Crystal & Space group & Case & Functional & Remark & Result & measured \\
\hline
platinum silicide (PtSi) & #198 & - & AM05 & - & near-Fermi-level density of states (DOS, window half-width ≈ 0.2 eV) 0.213 states/eV per atom & - \\
Hf₂VWSi₄ & #47 & - & DFT (PBE) & - & atomic volume 15.6 Å^3/atom & - \\
InAlBN₃ & #156 & - & GW (G0W0@PBE) & - & calculated lowest direct band-gap energy E_dir 1.946 eV & - \\
NiAg₂Cu₄ & #107 & -1.5% biaxial strain in the (001) plane & DFT (PBEsol) & doubtful & average in-plane stress (tensile positive) -0.403 GPa & - \\
Cd₂HgZn₂S₅ & #8 & - & PET-MAD-S 1.6 (machine-learned potential) & - & incompressibility 64 GPa & - \\
zinc-blende ZnS & #216 & -1% biaxial strain in the (111) plane & DFT-LDA & - & calculated lowest direct band-gap energy E_dir 2.431 eV & unstrained ZnS (F-43m): band gap = 3.7 eV (295 K, optical transmission) \\
Sr₂Pt₅Mg₅ & #38 & - & DFT (PBEsol) & - & calculated density 8.831 g/cm^3; average nearest-neighbor distance 2.720 Å; unit-cell parameter a 9.187 Å; lattice parameter b 5.719 Å; unit-cell parameter c 9.106 Å; d_avg (Mg site to first-shell neighbours) 2.883 Å & - \\
anti-Ruddlesden–Popper Ca4As2O & I4/mmm & - & DFT (PBEsol) & - & C33 116.7 GPa; C44 38.40 GPa; polycrystalline Poisson's ratio ν (Hill average) 0.213; polycrystalline P-wave velocity 5.861 km s⁻¹; transverse sound velocity vt of the polycrystalline aggregate 3.539 km s⁻¹; Debye temperature (elastic) 414.3 K & - \\
ZnGeO2 & P4/nmm & - & rVV10 & - & atomic volume 14.1 Å^3/atom & - \\
Na₆Se₂O₈FCl & #225 & - & hybrid DFT (HSE06) & - & calculated lowest direct band-gap energy E_dir 5.838 eV & - \\
In₅P₃As₂ & #160 & - & PET-OMat-S (machine-learned potential) & - & incompressibility 53 GPa & - \\
Mg₂SSe & #156 & -1% uniaxial strain along [0001] & DFT (PBEsol) & - & E_strain 0.361 meV atom⁻¹; uniaxial stress (+ tensile, − compressive) -0.457 GPa & - \\